First-principles data

Task: estimate the MS-B86bl result for wurtzite beryllium oxide (space group P6₃mc, No. 186) (+1% biaxial strain in the (10-10) plane).
Answer: volume 7.2 Å³ per atom
Measurements on unstrained BeO (P63mc) find a volume of 6.90 Å³/atom (diffraction).

Task: estimate the LDA result for Cd1 Pb4 S1 Te4 (space group R-3m, No. 166).
Answer: volume 30.0 Å³ per atom

Task: estimate the LDA result for Ba1 Bi1 Mg2 Sb1 (space group Cm, No. 8).
Answer: volume 31.7 Å³ per atom

Q: What does GGA-PBEsol give for copper indium telluride (space group I-42d, No. 122) (-0.5% biaxial strain in the (110) plane)?
A: The volume is 29.4 Å³ per atom.
Measurements on unstrained CuInTe2 (I-42d) find a volume of 29.33 Å³/atom (diffraction).

Task: estimate the r²SCAN result for infinite-layer CaCuO₂ (+1.5% uniaxial strain along [110]).
Answer: volume 11.7 Å³ per atom

Q: What does HSE give for As1 P2 Sc4 Te1 (space group Cmmm, No. 65)?
A: The volume is 20.6 Å³ per atom.

Q: What does HSE06+D3(BJ) give for As1 Co1 O4 (space group C2/m, No. 12)?
A: The volume is 10.1 Å³ per atom.

Task: estimate the HSE06+D3 result for At2 H1 Lu1 (space group P6₃/mmc, No. 194) (at 1 GPa).
Answer: volume 26.5 Å³ per atom

Task: estimate the r²SCAN result for Au1 V1 Zr1 (space group P4/nmm, No. 129) (at 2.5 GPa).
Answer: volume 17.5 Å³ per atom

Q: What does HSE give for alpha-germanium telluride (space group R3m, No. 160) (at 1 GPa)?
A: The volume is 26.8 Å³ per atom.
Experimentally, GeTe (Fm-3m) at ambient pressure has a volume of 27.16 Å³/atom (diffraction).

Task: estimate the MS-B86bl result for PrNiC2 (space group Amm2).
Answer: volume 13.3 Å³ per atom

Task: estimate the LDA result for ordered AgGaS₁.₅Se₀.₅ (space group C2, No. 5).
Answer: volume 21.1 Å³ per atom